{"formula": "Ca3WO6", "sg": "P21/c", "xc": "HSEsol", "calculated direct band gap [eV]": 4.96, "mass density [g/cc]": 5.30, "energy relative to competing phases [meV per atom]": 14}
{"formula": "Al3Be3Dy4As9", "sg": "P-3m1", "xc": "DFT (r2SCAN)", "incompressibility [GPa]": 66}
{"formula": "Al2ZnGeSb4", "sg": "P-42m", "case": "(101) facet", "xc": "r²SCAN+rVV10", "γ_surf [J/m²]": 0.75}
{"formula": "Pt2Ti5C4", "sg": "R-3m", "xc": "DFT (r2SCAN)", "incompressibility [GPa]": 229}
{"formula": "Mg2CaLi4Ge2N6", "sg": "P-1", "xc": "an estimate of Ce³⁺'s light (PBEsol ΔSCF and a learned potential's force constants)", "estimated Ce³⁺ Stokes shift [eV]": 0.27, "estimated spectral width of each of the two luminescence bands of trivalent cerium at 300 K [meV]": 227}
{"formula": "Al4Ni3Co", "sg": "Im-3m", "case": "neutral Co vacancy defect", "xc": "DFT (r2SCAN)", "vacancy-induced change in total magnetic moment [μB]": -2.02}
{"formula": "Fe4Pt3Au", "sg": "I4/mmm", "xc": "DFT (r2SCAN)", "ΔE_f [eV atom⁻¹]": -0.23}
{"formula": "RuLa2Si3", "sg": "P6/mmm", "xc": "DFT (r2SCAN)", "mean energy for a set of vacant lattice sites [eV]": 2.07}